Benchmark for B1 RbH

Volume. Calculations give 26.03 Å³/atom with HSEsol, 27.68 Å³/atom with PBE, 27.02 Å³/atom with PET-OMATPES (a learned potential that was trained on r2SCAN), at its own relaxed structure and not DFT's, 24.18 Å³/atom with LDA, 26.02 Å³/atom with PBEsol, 24.94 Å³/atom with HSE06+D3, 24.24 Å³/atom with PBEsol+D3(BJ), 27.27 Å³/atom with HSE06, 27.23 Å³/atom with PBE0, 26.05 Å³/atom with rVV10, 26.73 Å³/atom with rSCAN, 26.39 Å³/atom with LAK, 28.94 Å³/atom with BLYP and 27.06 Å³/atom with r²SCAN. Experiment gives 27.35 Å³/atom (298 K, diffraction) and 27.50 Å³/atom (diffraction).